We ran PBEsol on La3FeAl2O9 in No. 123 (ε_[001] = +1%, uniaxial) and found that its mean lateral strain ε_lat is -0.252 %. In experiments on GaSb (F-43m), the band gap is 0.7 eV (sphalerite). We ran PBE+D3(BJ) on zinc blende GaSb and found that its theoretical energy gap is 0.0 eV. We ran MACE-MPA-0 (machine-learned potential) on Ca2ZrHfO6 in No. 225 and found that its formation energy from the elements is -3.3 eV/atom. We ran PBE on CoAgAlAs in Pm and found that its shortest bond length from Ag to its first coordination sphere is 2.650 Å and its longest center-to-vertex distance in the Ag coordination polyhedron is 3.073 Å. We ran PBE+U on Na2ScMnF7 in No. 46 and found that its cell parameter a is 10.93 Å, its b is 7.782 Å and its c-axis length is 7.615 Å. When K2TaNbO6 in No. 25 (under +1.2% shear between [001] and [100]) is calculated with PET-OMAD-S (machine-learned potential) (remark: doubtful: the cells may differ in a second way, such as a distortion that only some of them made, so their differences needn't come from the stated change), the energy relative to the unstrained structure is 0.129 meV/atom and the shear stress τ is 0.960 GPa. As measured, Ir (Fm-3m) has a volume of 14.15 Å³/atom (diffraction). When hcp Ir in No. 194 is calculated with PBEsol, the average volume per atom is 14 Å^3/atom. When InAlGa2Sb4 in No. 8 is calculated with MACE-MPA-0 (machine-learned potential), the Voigt–Reuss–Hill shear modulus is 23.46 GPa, the E_VRH is 60.35 GPa, the isotropic Poisson ratio (VRH) is 0.286, the empirical-model Hv is 3.543 GPa, the polycrystalline longitudinal sound velocity is 3.921 km s⁻¹ and the transverse acoustic velocity v_T in polycrystalline form is 2.147 km s⁻¹. We ran LAK on Ti2CN in Cmmm (+1.5% shear strain between [100] and [010]) and found that its DOS within ~0.4 eV of E_F is 0.290 states/eV per atom. When Ba3SrTa2O9 in P63/mmc (-2.4% biaxial strain in the (10-10) plane) is calculated with r2SCAN (remark: doubtful), the average electron effective mass is 1.16 mₑ. When Ge3Si in R-3m (+2% biaxial strain in the (0001) plane) is calculated with rev-vdW-DF2, the energy relative to the unstrained structure is 8.713 meV/atom and the mean biaxial stress (tension positive) is 2.878 GPa. We ran PBEsol on a sheet of SnS (+1.5% biaxial strain in its plane) and found that its m_h* (harmonic average over directions) is 0.180 mₑ, its energy relative to the unstrained structure is 2.530 meV/atom and its average in-plane stress σ_2D (+ tensile, − compressive) is 0.777 N/m. When NiFe in No. 166 (biaxially strained by +1.5% in the (0001) plane) is calculated with revTPSS, the theoretical energy gap is 0.0 eV. We ran LDA on InGaPAs in No. 115 (biaxially strained by -0.75% in the (001) plane) and found that its average electron effective mass is 0.03 mₑ. We ran PBEsol on AuBiCr2O6 in Pmm2 and found that its formation energy from the elements is -1.3 eV/atom. We ran PBEsol on wurtzite InP in No. 186 (ε_[0001] = +2.4%, uniaxial) and found that its energy relative to the unstrained structure is 5.138 meV/atom and its uniaxial stress (tension positive) is 2.716 GPa. We ran SCAN on FeTi2S4 in No. 12 (biaxially strained by +3% in the (001) plane) and found that its theoretical energy gap is 0.0 eV. We ran r2SCAN on cubic K3Sb in Fm-3m (at 3 GPa) and found that its average electron effective mass is 0.19 mₑ. When LiAlPBr in P63mc is calculated with PBEsol, the average volume per atom is 24 Å^3/atom. When a two-dimensional (2D) nanosheet of CrNbS4 is calculated with HSEsol, the theoretical energy gap is 0.0 eV. We ran HSEsol on SrHfSb2Se2 in No. 99 and found that its theoretical energy gap is 0.0 eV. When Fe3Co2Pd in No. 164 is calculated with PBEsol, the ρ is 9.079 g/cm3, the average nearest-neighbour interatomic distance is 2.434 Å, the cell parameter a is 4.050 Å, the c-axis length is 5.044 Å and the ⟨d_NN⟩ (Pd site, 14-fold coordination) is 2.676 Å. When GaAlNP in No. 156 (biaxially strained by -2% in the (0001) plane) is calculated with LDA, the energy relative to the unstrained structure is 9.907 meV/atom and the mean biaxial stress (tension positive) is -5.624 GPa. We ran PET-OMat-S (machine-learned potential) on WMo5N6 in C2/m and found that its Voigt–Reuss–Hill shear modulus is 215.9 GPa, its E_VRH is 536.7 GPa, its isotropic Poisson ratio (VRH) is 0.243, its polycrystalline longitudinal sound velocity is 7.865 km s⁻¹, its transverse acoustic velocity v_T in polycrystalline form is 4.584 km s⁻¹ and its Debye temperature (elastic) is 701.1 K.